{"compound": "tetragonal Rb2BiOF5", "space_group": "I4mm", "method": "LDA", "volume [A^3/atom]": 18.1}
{"compound": "tetragonal LaLuCu2O2Se2", "space_group": "P4mm", "system": "-1.6% strain applied along the [100] axis", "method": "r²SCAN", "volume [A^3/atom]": 16.9}
{"compound": "GeSbTe3", "space_group": "P21/m", "method": "r2SCAN+rVV10", "volume [A^3/atom]": 30.3}
{"compound": "tetragonal Lu2ZnIn", "space_group": "P4/mmm", "method": "GGA-PBEsol", "volume [A^3/atom]": 22.0}
{"compound": "rhombohedral La2Zr3Zn2", "space_group": "R3m", "method": "GGA-PBEsol", "volume [A^3/atom]": 23.6}
{"compound": "rhombohedral HgHfBr6", "space_group": "R-3", "method": "LDA", "volume [A^3/atom]": 27.1}
{"compound": "trigonal TiMoSSe3", "space_group": "P3m1", "system": "(0001) biaxial strain, ε = -0.8%", "method": "LDA", "volume [A^3/atom]": 19.1}
{"compound": "Sc4Au3Cd", "space_group": "R-3m", "system": "at 3 GPa", "method": "vdW-DF3-opt2", "volume [A^3/atom]": 19.1}
{"compound": "cubic niobium monoxide", "space_group": "Pm-3m", "system": "(110) biaxial strain, ε = +2%", "method": "LDA", "volume [A^3/atom]": 12.3, "experiment": "unstrained NbO (Pm-3m): volume = 12.44 Å³/atom (diffraction)"}
{"compound": "rhombohedral GaAl2BSb4", "space_group": "R3m", "method": "PET-OMat-S (machine-learned potential)", "volume [A^3/atom]": 27.2}
{"compound": "rhombohedral zinc oxide", "space_group": "R3m", "method": "vdW-DF2", "volume [A^3/atom]": 13.0, "experiment": "ZnO (P63mc): volume = 11.90 Å³/atom (293 K, diffraction)"}
{"compound": "orthorhombic SrNi2Si2N", "space_group": "Fmmm", "method": "vdW-DF3-opt1", "volume [A^3/atom]": 14.4}
{"compound": "trigonal Ba3Sc2ZrO9", "space_group": "P-3m1", "method": "MACE-MPA-0 (machine-learned potential)", "volume [A^3/atom]": 15.1}
{"compound": "trigonal ordered Si0.5Sn0.5", "space_group": "P3m1", "method": "LDA", "volume [A^3/atom]": 26.7}
{"compound": "trigonal Rb2LiIrBr6", "space_group": "P-3m1", "system": "(11-20) biaxial strain, ε = -1.2%", "method": "rev-vdW-DF2", "volume [A^3/atom]": 29.2}
{"compound": "cubic AuCu4Ag", "space_group": "F-43m", "method": "LDA", "volume [A^3/atom]": 12.7}